DFT results

1. orthorhombic HfCrSi in Pnma, non-spin-polarized: DFT-r2SCAN volume 15.0 Å³ per atom
2. tetragonal LaNiAs in I4₁md, non-spin-polarized: DFT-PBE density 7.27 g/cm³, cohesive energy 5.05 eV/atom, states at Fermi level 0.60 per eV per atom
3. orthorhombic In₂Po₂Te in Imm2: r²SCAN+rVV10 net moment 0.00 μB per atom
4. monoclinic Ca₂CrVO₆ in P2₁/c: r²SCAN+U largest atomic moment 2.28 μB, magnetisation 0.00 T, lead of parallel spins over the best other order -34.4 meV per magnetic atom
5. orthorhombic Hf₄CuZn₂ in Cmmm: DFT-r2SCAN volume 17.9 Å³ per atom
6. tetragonal MnGaGe in P4/nmm: DFT-r2SCAN volume 16.2 Å³ per atom
7. triclinic AuScF₆ in P-1: a learned potential, harmonic, on a structure that the potential relaxed and DFT didn't lowest optical phonon at Γ (negative if imaginary) by a learned potential 25 cm⁻¹, highest phonon at Γ without the LO shift by a learned potential 669 cm⁻¹, lowest phonon among the waves that double the cell (negative if imaginary) by a learned potential 10 cm⁻¹, most imaginary phonon (negative, or 0 if there is none) by a learned potential 0 cm⁻¹, top of the phonon spectrum by a learned potential 682 cm⁻¹, mean phonon frequency by a learned potential 287 cm⁻¹
8. cubic MgIn₂Se₄ (magnesium indium selenide) in Fd-3m: G0W0@r²SCAN least direct gap by G0W0 from r2SCAN 2.08 eV, excess of the least direct gap over the band gap by G0W0 from r2SCAN 0.00 eV
9. delafossite cuprous ferrite in R-3m: r²SCAN+U net moment 0.00 μB per atom [experimental value: saturation moment per atom 1.25 μB (delafossite, rhombohedral, powder, in a saturating field, 8 K, pulsed-field magnetization)]
10. LaLuAl2O6 in R32: DFT-HSE06 calculated least direct gap 6.63 eV
11. cubic BaNi₃Ge₃ in Pm-3n: DFT-r2SCAN net moment 0.00 μB per atom
12. monoclinic KOs₂O₅(OH) in Cc: r²SCAN+rVV10 largest altermagnetic splitting 0.40 eV, mean altermagnetic splitting 0.084 eV, lead of the best altermagnetic order over the best other 112.4 meV per magnetic atom